Computed values

| formula | space group | method | result | measured |
|---|---|---|---|---|
| Rb<sub>3</sub>Sc<sub>3</sub>Se<sub>8</sub>U | R-3m, #166 | r²SCAN+rVV10 | CBM effective mass 2.70 m₀ | - |
| ClIn<sub>5</sub>Se<sub>5</sub> | P2<sub>1</sub>/m, #11 | r²SCAN+rVV10 | volume per atom 26 Å3/atom | volume = 26.20 Å³/atom (diffraction) |
| Cu3Au-type TiZn<sub>3</sub> | - | r²SCAN | average net Bader charge per Ti atom 1.24 e; average net Bader charge per Zn atom -0.41 e | - |
| Ba3SrAu | Cm | r²SCAN | calculated band-gap energy 0.0 eV | - |
| alpha-Cs3Sb2Cl9 | P-3m1 | r²SCAN+SOC | valence-band spin splitting Δ<sub>v</sub> 0.00 meV; coefficient α of the SOC-induced valence-band spin splitting 0.00 eV Å; magnitude of the conduction-band spin splitting 0.00 meV; spin-splitting coefficient α for conduction electrons 0.00 eV Å | - |
| La2Ti3O9 | C2/m | r²SCAN | bulk modulus K 201 GPa | - |
| Ag<sub>5</sub>Au | Amm2, #38 | r²SCAN | mean imaginary part of the interband dielectric function from 800 to 2500 nm 9.7 | - |
| Gd<sub>2</sub>O<sub>7</sub>V<sub>2</sub> | P-1, #2 | HSE | maximum absolute site-projected moment within Gd spheres 6.86 Bohr magnetons; maximum absolute site-projected moment within V spheres 0.73 Bohr magnetons | - |
| Mg<sub>2</sub>NiRh | P4/mmm, #123 | r²SCAN | modulus of rigidity 62.2 GPa; E 158 GPa; Poisson's coefficient ν 0.27; D<sub>calc</sub> 6.14 g/cm³; bulk modulus (K) 114 GPa; universal anisotropy index A^U 0.53 | - |
| CdCr<sub>2</sub>SSe<sub>3</sub> | Imm2, #44 | r²SCAN | S magnetic moment -0.08 Bohr magnetons | - |
| As<sub>3</sub>OSr<sub>3</sub>Ta | Pnma, #62 | r²SCAN+rVV10 shifted to the HSE06 gap | long-wavelength limit of the optical refractive index n<sub>∞</sub> 2.69; high-frequency relative permittivity 7.22; real part of the complex refractive index at 589 nm 3.38; long-wavelength birefringence 0.383; 589 nm birefringence 0.897; energy at which direct absorption first reaches 1 per micrometre 2.01 eV | - |
| CsMnHfS3 | Cmcm | r²SCAN | formation energy per atom -1.5 eV per atom | - |